According to r2SCAN, monoclinic Ag3Mg2 (P2/m) has a theoretical bandgap of 0.00 eV.
According to DD-r²SCANH with spin-orbit coupling, monoclinic CuLiO2 (C2/m) has a theoretical bandgap of 2.34 eV.
At the r2SCAN level, monoclinic ZnB2O4 (Pc) shows a theoretical bandgap of 5.31 eV.
According to HSE06, orthorhombic Ba4NI4Br (I222) has a theoretical bandgap of 2.86 eV.
According to an optimally tuned hybrid with spin-orbit coupling, monoclinic Nb2Br7F3 (C2) has a theoretical bandgap of 3.84 eV.
According to r²SCAN+U, triclinic Fe2NiO4 (P-1) has a theoretical bandgap of 1.85 eV.
Experiment gives BiPbO2I (alloy, I4/mmm) a band gap of 2.2 eV (absorption edge in diffuse reflectance at ambient pressure). At the rev-vdW-DF2 level, orthorhombic BiPbO2I (Cmcm) shows a theoretical bandgap of 1.88 eV.
According to r²SCAN+rVV10, CaPbCdCl6 (P-6) has a theoretical bandgap of 3.57 eV.
At the r²SCAN+U level, monoclinic CoKF4 (P21/m) shows a theoretical bandgap of 2.74 eV.
According to HSE06, kermesite (Sb2OS2) has a theoretical bandgap of 1.98 eV.
According to r2SCAN, hexagonal AgSm3SiS7 (P63) (remark: 4f levels left out) has a theoretical bandgap of 2.07 eV.
According to r²SCAN+rVV10, monoclinic Mn2F7 (C2) has a theoretical bandgap of 0.53 eV.